Simulation summary

Within MACE-MPA-0 (machine-learned potential), Mn$_{3}$V$_{6}$TiZr$_{2}$ (space group No. 71) is found to have a cell volume per atom of 14.3 Å^3/atom.
SrP$_{3}$ (space group No. 12) was studied in MACE-MPA-0 (machine-learned potential), where its cell volume per atom equals 22.4 Å^3/atom.
Within PBEsol, AuCoFe$_{2}$N (space group No. 123) is found to have a cell volume per atom of 11.0 Å^3/atom.
Within PBEsol, Al$_{2}$In$_{3}$P$_{4}$Sb (space group No. 160) is found to have a cell volume per atom of 25.1 Å^3/atom.
Ag$_{3}$O (space group No. 162) was studied in r²SCAN, where its cell volume per atom equals 15.2 Å^3/atom. In experiments on Ag3O (P-31m), the volume is 15.16 Å³/atom (diffraction).
Rb3O4F (space group I4/mmm) was studied in LDA, where its cell volume per atom equals 18.5 Å^3/atom.
Within r²SCAN, Ga$_{2}$Rh$_{2}$Sr (space group No. 129) is found to have a cell volume per atom of 19.0 Å^3/atom.
1T-PdS$_{2}$ was studied in r2SCAN+D3(BJ), where its cell volume per atom equals 17.4 Å^3/atom. Measurements on PdS2 (Pbca) find a volume of 18.99 Å³/atom (diffraction).
Within r²SCAN, MoWGe$_{2}$Si$_{2}$ (space group No. 38) is found to have a cell volume per atom of 14.2 Å^3/atom.
RuZr$_{3}$Hf$_{3}$S (space group No. 1) was studied in PET-OMat-S (machine-learned potential), where its cell volume per atom equals 20.7 Å^3/atom.
AlAgSSe (space group No. 9) was studied in rMS-RPBEl, where its cell volume per atom equals 23.3 Å^3/atom.
ordered Cd$_{0.25}$Zn$_{0.75}$S (space group No. 31) was studied in PBEsol, where its cell volume per atom equals 20.5 Å^3/atom.
Pt$_{2}$B (space group No. 58) was studied in PET-OMat-S (machine-learned potential), where its cell volume per atom equals 13.3 Å^3/atom.
Within r²SCAN, Pt$_{2}$Ta$_{5}$Ti (space group No. 115) is found to have a cell volume per atom of 17.0 Å^3/atom.
MgRb$_{2}$Cl$_{2}$I$_{2}$ (space group No. 139) was studied in SevenNet-l3i5+D3(BJ) (machine-learned potential), where its cell volume per atom equals 33.3 Å^3/atom.
Within PBEsol, LaPtAs (space group I41md) is found to have a cell volume per atom of 22.1 Å^3/atom.